Calculated properties

With DFT-HSE06, we obtain for Tl2Cu6Se3S (Cm) an average electron effective mass of 0.33 m0.
With HSE06+D3(BJ), we obtain for Al2SeSH2 (P1, triclinic) (remark: doubtful: the cell isn't fully relaxed) an average electron effective mass of 0.70 m0.
With DFT (LDA), we obtain for PtPbBiO6 (platinum lead bismuth oxide) (P312, trigonal) (+2.4% biaxial strain in (0001), no Poisson relaxation) a density of states within about 0.2 eV of the Fermi energy of 0.464 states/eV per atom.
Calculations on intermetallic Ti3Au (P4/mmm, tetragonal) ((001)-plane biaxial strain: +1%) with HSE12s yield a lowest zone-centre optic mode frequency (negative when imaginary) of 101.4 cm^-1.
Calculations on CsRb2KH4 (cesium rubidium potassium hydride) (P4/mmm, tetragonal) with N12 (remark: without LO-TO splitting) yield a top zone-centre optical mode of 684 cm^-1.
Calculations on intermetallic Ir2PtNi (I-4m2, tetragonal) ((001)-plane biaxial strain: -0.75%) with PET-OMat-S (machine-learned potential) (remark: without LO-TO splitting) yield a top zone-centre optical mode of 221 cm^-1.
Calculations on LaRh2ZnIn2 (Cccm) with SG4 (remark: doubtful: it includes the strain energy of another functional's geometry) yield an E_form of -0.46 eV per atom.
Calculations on RuNO2F6 (Cmmm) with DFT (LDA) (remark: without LO-TO splitting) yield a top zone-centre optical mode of 2405 cm^-1.
With DFT-PBEsol, we obtain for SrLaPt2Zn2 (P-3m1) an elastic tensor component C44 of 23.57 GPa, a ν_VRH of 0.405, an aggregate compressional wave velocity V_P of 3.148 km/s, a transverse sound velocity v_t of the polycrystalline aggregate of 1.257 km/s and a Debye temperature from elastic constants of 150.7 K.
With DFT-HSE06, we obtain for BaLa3Zn2 (P4mm) (remark: doubtful) a density of states within about 0.2 eV of the Fermi energy of 0.611 states/eV per atom.
Calculations on Ta2Nb2Pt (Cm) with DFT-HSE06 yield a V/N of 17.3 A^3/atom.
Calculations on SrLaFe (Cmcm) with DFT-PBEsol yield an E_form of 0.13 eV per atom.
Calculations on L10 CoPt (uniaxial strain ε = +1% along [001]) with DFT-PBEsol yield a lowest zone-centre optic mode frequency (negative when imaginary) of 158.7 cm^-1.
In the lab, unstrained InSb (F-43m) shows a highest zone-centre phonon of 179.5 cm⁻¹ (300 K, THz-TDS and far-FTIR reflectivity). Calculations on InSb (indium antimonide) (uniaxial strain ε = -2% along [110]) with DFT-PBEsol (remark: without LO-TO splitting) yield a top zone-centre optical mode of 177 cm^-1.
Calculations on BaPdZn2Si (barium palladium zinc silicide) (I4mm, tetragonal) with DFT-HSE06 yield a density of states within about 0.2 eV of the Fermi energy of 0.385 states/eV per atom.
With rVV10, we obtain for SO2Cl2 (Fdd2) (remark: without LO-TO splitting) a top zone-centre optical mode of 1332 cm^-1.
Experimentally, BaSi2 (Pnma) at ambient pressure has a longitudinal speed of sound of 4.1 km/s (measured sound velocity) and a Debye temperature of 260 K. Calculations on trigonal BaSi2 (P-3m1, trigonal) (pressurized to 0.5 GPa) with PET-OMAD-S (machine-learned potential) yield an elastic tensor component C44 of 50.86 GPa, a ν_VRH of 0.237, an aggregate compressional wave velocity V_P of 4.760 km/s, a transverse sound velocity v_t of the polycrystalline aggregate of 2.794 km/s and a Debye temperature from elastic constants of 318.2 K.
With DFT-PBEsol, we obtain for intermetallic NiAu4Ag (P4/mmm, tetragonal) (sheared by +4.5% between the [100] and [001] axes) (remark: without LO-TO splitting) a top zone-centre optical mode of 225 cm^-1.
With DFT (LDA), we obtain for AgCuAl2Te4 (silver copper aluminum telluride) (I-42m, tetragonal) an average electron effective mass of 0.10 m0.
Calculations on CaLa2SiN (P4/mmm, tetragonal) with DFT-PBEsol yield an elastic tensor component C33 of 137.1 GPa, an elastic tensor component C44 of 45.93 GPa, a ν_VRH of 0.239, an aggregate compressional wave velocity V_P of 5.223 km/s, a transverse sound velocity v_t of the polycrystalline aggregate of 3.060 km/s and a Debye temperature from elastic constants of 353.6 K.
Calculations on Ta2WMoN4 (Pmm2) with DFT (LDA) yield a density of states within about 0.2 eV of the Fermi energy of 0.384 states/eV per atom.
With DFT-r2SCAN, we obtain for LaMg2Si2 (lanthanum magnesium silicide) (I4/mmm, tetragonal) an E_form of -0.51 eV per atom.
Calculations on intermetallic Li2Al (C2/m, monoclinic) with PET-OMAD-S (machine-learned potential) yield an E_form of -0.09 eV per atom.
With SevenNet-l3i5+D3(BJ) (machine-learned potential), we obtain for CsRbP2F8 (C2) a lowest zone-centre optic mode frequency (negative when imaginary) of 39.67 cm^-1.